DFT results

formula	space group	case	expt.	functional	remark	result
CoMnF<sub>4</sub>	Cmmm, No. 65	+1.6% axial strain in the [100] direction	-	MS2	doubtful: it includes the strain energy of another functional's geometry	strain energy E<sub>s</sub> 0.169 meV per atom
tantala (Ta<sub>2</sub>O<sub>5</sub>)	Pmm2, No. 25	-	-	RPBE	-	electron band mass 0.57 m_e
monoclinic MnLi<sub>2</sub>S<sub>2</sub>O<sub>8</sub>	-	-	a = 4.993, b = 8.341, c = 8.859 Å (powder XRD, on the paper's own axes)	PBE+U	-	lattice constant a 5.048 Å; unit-cell parameter b 8.427 Å; unit-cell edge length c 8.999 Å; conventional unit-cell parameter β 120.9 °
GaIn<sub>3</sub>Se<sub>4</sub>	-	sheet	-	HSE06@PBE	doubtful	conduction band minimum below the vacuum level 4.34 eV
SnSi<sub>11</sub>	C222, No. 21	(001)-plane biaxial strain: -1.5%	-	PBEsol	-	volume 15.7 Å³/atom
Al<sub>4</sub>GaP<sub>5</sub>	Imm2, No. 44	at p = 0.5 GPa	-	PBEsol	-	hole eff. mass (directional harmonic avg.) 0.318 m_e
AlGa<sub>2</sub>Sb<sub>3</sub>	P3m1, No. 156	-	-	r²SCAN	-	E<sub>f</sub> -0.24 eV atom⁻¹
Cs<sub>3</sub>Cl<sub>2</sub>Br	Immm, No. 71	-1.2% axial strain in the [100] direction	-	PBE	-	electron band mass 0.41 m_e
CdHgZn2S4	P3m1	-	-	r²SCAN	-	calculated smallest valence-to-conduction band gap at the same k-point 1.184 eV
Al<sub>9</sub>CoMg<sub>3</sub>Si<sub>5</sub>	P-62m, No. 189	-	-	PBE	-	E<sub>f</sub> -0.13 eV atom⁻¹
TiZrHfN<sub>3</sub>	C2/m, No. 12	biaxially strained by +1% in the (001) plane, cell otherwise fixed	-	PET-OMat-S (machine-learned potential)	-	strain energy E<sub>s</sub> 3.560 meV per atom; ⟨σ<sub>∥</sub>⟩ (tension positive) 5.022 GPa
ScCsRb<sub>2</sub>F<sub>6</sub>	I4/m, No. 87	(110)-plane biaxial strain: -2.4%	-	PBEsol	-	electron band mass 0.50 m_e
hexagonal rubidium arsenide	-	biaxially strained by +2% in the (0001) plane, cell otherwise fixed	-	PBE	without LO-TO splitting	highest phonon wavenumber at q = 0 (without LO–TO splitting) 96 cm^-1
YScO<sub>3</sub>	R-3, No. 148	-	-	r²SCAN	-	E<sub>f</sub> -3.82 eV atom⁻¹
HfMgAg<sub>2</sub>Se<sub>4</sub>	P-3m1, No. 164	-	-	PET-OMat-S (machine-learned potential)	-	volume 25.4 Å³/atom
V<sub>2</sub>WHfSi<sub>4</sub>	Pm, No. 6	-	-	PBE	-	E<sub>f</sub> -0.35 eV atom⁻¹
ordered InGa<sub>0.5</sub>Al<sub>0.5</sub>O<sub>3</sub>	Cm	+1% biaxial strain in the (001) plane	-	PBE	-	strain energy E<sub>s</sub> 1.193 meV per atom; ⟨σ<sub>∥</sub>⟩ (tension positive) 1.870 GPa
AlInO<sub>3</sub>	P6<sub>3</sub>/mmc, No. 194	at p = 4.5 GPa	-	PBEsol	-	lowest Γ-point phonon frequency excluding acoustic modes (imaginary reported as negative) 92.51 cm^-1; average high-frequency dielectric constant 3.900; directionally averaged long-wavelength refractive index 1.975
potassium disilicate (K<sub>2</sub>Si<sub>2</sub>O<sub>5</sub>)	I4<sub>1</sub>/a, No. 88	-	-	PBE	-	calculated energy gap 4.54 eV
CrTiC<sub>2</sub>	R-3m, No. 166	(11-20)-plane biaxial strain: +1.5%	-	PBE	-	DOS within ~0.2 eV of E<sub>F</sub> 0.476 states/eV per atom; mean Fermi velocity ⟨v<sub>F</sub>⟩ 2.862 10⁵ m/s
VW	Cmmm	-	-	LDA	without LO-TO splitting	highest phonon wavenumber at q = 0 (without LO–TO splitting) 288 cm^-1
potassium hexabromotellurate (K<sub>2</sub>TeBr<sub>6</sub>)	Fm-3m, No. 225	at p = 2 GPa	-	PBEsol	-	electron band mass 0.30 m_e
CdO	-	sheet, +2.4% biaxial strain in its plane	-	SevenNet-l3i5 (machine-learned potential)	-	maximum phonon frequency at Γ (simulation cell) 417.9 cm^-1; strain energy E<sub>s</sub> 10.72 meV per atom; average in-plane stress (tensile positive) 1.215 N/m
Sc3Mn3Sn2	P-6m2	-	-	AM05	-	E<sub>f</sub> -0.07 eV atom⁻¹
Nb<sub>3</sub>TaC<sub>4</sub>	C2/m, No. 12	at p = 4.5 GPa	-	PW91	-	DOS within ~0.2 eV of E<sub>F</sub> 0.361 states/eV per atom
BaZrO2I2	P4mm	on the lattice of SrZrO2I2	-	HSE06@PBE	-	calculated smallest valence-to-conduction band gap at the same k-point 3.281 eV
β-NaFeO2-type magnesium silicon nitride	-	-	highest zone-centre phonon = 1026 cm⁻¹ (wurtzite-derived orthorhombic, powder, Raman)	PBEsol	without LO-TO splitting	highest phonon wavenumber at q = 0 (without LO–TO splitting) 946 cm^-1
hcp elemental silver	-	-	-	PBE	-	DOS within ~0.2 eV of E<sub>F</sub> 0.285 states/eV per atom; mean Fermi velocity ⟨v<sub>F</sub>⟩ 13.43 10⁵ m/s
CdCl2	R-3m	-	-	r²SCAN+rVV10	-	G<sub>Hill</sub> 11.69 GPa; isotropic Young's modulus in the Voigt–Reuss–Hill (VRH) scheme 30.14 GPa; stiffness matrix element C11 59.97 GPa; stiffness matrix element C12 23.21 GPa; stiffness matrix element C13 12.33 GPa
HfPI	P3m1, No. 156	-	-	PBE+D3(BJ)	-	G<sub>Hill</sub> 24.82 GPa; isotropic Young's modulus in the Voigt–Reuss–Hill (VRH) scheme 59.68 GPa; stiffness matrix element C11 100.8 GPa; stiffness matrix element C12 21.96 GPa; stiffness matrix element C13 7.70 GPa
InBN2	Pmma	-	-	rev-vdW-DF2	-	volume 12.7 Å³/atom
NbReGe2Si2	Cm	-	-	MACE-MPA-0 (machine-learned potential)	without LO-TO splitting	highest phonon wavenumber at q = 0 (without LO–TO splitting) 298 cm^-1